In2O2Te [#139]; SevenNet-l3i5 (machine-learned potential); shear modulus (Hill average) 16.42 GPa; Young's modulus (Hill average) 45.81 GPa; elastic constant C11 121.8 GPa; elastic constant C12 92.35 GPa; elastic constant C13 50.95 GPa; elastic constant C33 73.27 GPa
Ga4Al2N3P3 [#8], (100) biaxial strain, ε = -4.5%; GGA-PBEsol; lattice constant a 13.43 Å; lattice constant b 3.349 Å; lattice constant c 7.948 Å; density 4.493 g/cm³; mean distance to the nearest neighbour 2.036 Å; shortest distance from Ga to its first shell of neighbours 1.972 Å
Pb2ZrTiO6 [Amm2]; MACE-MPA-0+D3(BJ) (machine-learned potential); formation energy -2.6 eV/atom
alpha-NiS [P63/mmc], -1.2% biaxial strain in the (11-20) plane; GGA-PBEsol (remark: without LO-TO splitting); highest zone-center phonon frequency 296 cm-1; vs experimental value: unstrained NiS (R3m): highest zone-centre phonon = 370 cm⁻¹ (Raman)
HgBe3S4 [#6], under 4.5 GPa pressure; GGA-PBEsol; volume 16 Å³/atom
BeSiN2 (beryllium silicon nitride) [#187]; PET-MAD-S 1.6 (machine-learned potential); lowest optical phonon at the zone centre (negative if imaginary) -408.0 cm⁻¹
Au3Cd [#221]; PET-OMat-S (machine-learned potential) (remark: without LO-TO splitting); highest zone-center phonon frequency 133 cm-1
Ti3CoCGe2 [#227]; GGA-PBE; net magnetic moment 0.0 μB/atom